Calculated properties

| crystal | symmetry | case | lab value | theory | remark | calculated band gap [eV] |
|---|---|---|---|---|---|---|
| zirconium(IV) molybdate | No. 164 | ε = +2% along [11-20], all other strain components zero | - | rev-vdW-DF2 | - | 3.1 |
| elemental nitrogen | No. 167 | at 2 gigapascals | N2 (Pa-3): optical gap 8.5 eV (film, 6 K, VUV absorption) | HSE06+D3 | - | 9.0 |
| K2O8IBr | I-4m2 | - | - | GGA-PBEsol | - | 2.2 |
| ZrAgPb | I4/mmm | - | - | SCAN | - | 0.0 |
| Ba2Sr2Se3Te | No. 139 | at 2 gigapascals | - | DFT-LDA | - | 1.9 |
| ordered GaSe0.75S0.25 | No. 8 | applied [010]–[100] shear of +1.5% | - | HSE06@PBE | - | 1.9 |
| Sn7Si2C3 | No. 156 | - | - | HSE06 hybrid DFT | - | 0.0 |
| ordered In0.8Ga0.2As | No. 82 | - | In0.8Ga0.2As (alloy, F-43m): band gap 0.51 eV (film, 300 K, direct, epitaxial single crystal on (100) GaAs, n = 1e17 to 1e18 cm-3, electroreflectance) | r2SCAN meta-GGA | - | 0.2 |
| RbSc5Te8 | No. 12 | ε = +2% along [100], all other strain components zero | - | r2SCAN meta-GGA | - | 0.7 |
| C17Fe5NiO16 | No. 2 | - | - | HISS | - | 2.7 |
| ordered Mg0.25Hg0.75S | No. 160 | - | - | PBE0-1/3 | - | 2.2 |
| silver thioaluminate | No. 38 | cell parameters taken from AgAlSe2 | AgAlS2 (I-42d): band gap 3.19 eV (the energy of the direct band-edge exciton, at 300 K, by thermoreflectance spectroscopy, on a single crystal) | GGA-PBEsol | doubtful: a control may not isolate what it is meant to, or may not be quite as described | 0.4 |